{"formula": "(001)-oriented iron surface", "sg": "Fm-3m", "case": "film thickness 18.7 Å", "xc": "DFT (LDA)", "remark": "doubtful", "specific surface energy [J m⁻²]": 4.0, "observed": "Fe (Im-3m): mean surface energy = 2.475 J/m² (extrapolated to 0 K, from the liquid's surface tension)"}
{"formula": "(010)-oriented TiZr2HfN2 surface", "sg": "Amm2", "case": "film thickness 7.6 Å", "xc": "optB88-vdW", "remark": "doubtful: it includes the strain energy of another functional's geometry", "specific surface energy [J m⁻²]": 2.5}
{"formula": "(11-20)-oriented SnCSi surface", "sg": "P3m1", "case": "film thickness 5.5 Å", "xc": "SevenNet-0 (machine-learned potential)", "specific surface energy [J m⁻²]": 0.8}
{"formula": "(010)-oriented VRuO4 surface", "sg": "Cmmm", "case": "film thickness 9.9 Å", "xc": "DFT (r2SCAN)", "remark": "doubtful: it includes the strain energy of another functional's geometry", "specific surface energy [J m⁻²]": 1.0}
{"formula": "(010)-oriented TaTiSi4 surface", "sg": "Amm2", "case": "film thickness 5.3 Å", "xc": "PET-OMat-S (machine-learned potential)", "specific surface energy [J m⁻²]": 1.9}
{"formula": "(010)-oriented Ge2N2O surface", "sg": "Cmc2_1", "case": "film thickness 11.6 Å", "xc": "DFT (PBEsol)", "specific surface energy [J m⁻²]": 1.6}
{"formula": "(001)-oriented rock-salt scandium antimonide surface", "sg": "Fm-3m", "case": "film thickness 17.7 Å", "xc": "RPBE", "remark": "doubtful: it includes the strain energy of another functional's geometry", "specific surface energy [J m⁻²]": 0.4}
{"formula": "(10-10)-oriented NiAs-type chromium antimonide surface", "sg": "P6_3/mmc", "case": "film thickness 10.1 Å", "xc": "MACE-MPA-0 (machine-learned potential)", "specific surface energy [J m⁻²]": 0.9}